First-principles data

orthorhombic MnNiF4 (Cmmm), +0.75% (100) biaxial strain by PBEsol => calculated band-gap energy 0.53 eV
WSSe (P3m1) by HSE06@PBE => calculated band-gap energy 1.09 eV [lab value: WSSe (P3m1): optical gap 1.9 eV (film, 1 layer, 0 K, photoluminescence)]
Ge2Bi2S5, sheet by WC => calculated band-gap energy 0.66 eV
trigonal YInAlN3 (P3m1) by B3LYP => calculated band-gap energy 3.19 eV
monoclinic Cu2ZnSnSSe3 (Cm) by PBEsol => calculated band-gap energy 0.00 eV [lab value: Cu2ZnSn(S0.25Se0.75)4 (alloy, kesterite, I-4): optical gap 1.1 eV (film, solar cell absorber, S/(S+Se) ratio by EDS, external quantum efficiency)]
HfZrSe6, sheet, +1% biaxial strain in its plane by PBE => calculated band-gap energy 0.32 eV
tetragonal Cs2BrCl (P4/mmm) by PBE => calculated band-gap energy 4.90 eV
B2 NiAl, -1% (110) biaxial strain by MS2 => calculated band-gap energy 0.00 eV [lab value: unstrained NiAl (CsCl structure, Pm-3m): band gap 0 eV (metallic, no gap)]